## Ruddlesden–Popper Cs2CdCl4 (space group I4/mmm)
PBE results
average volume per atom: 35.4 A^3/atom
measured: volume = 33.36 Å³/atom (diffraction)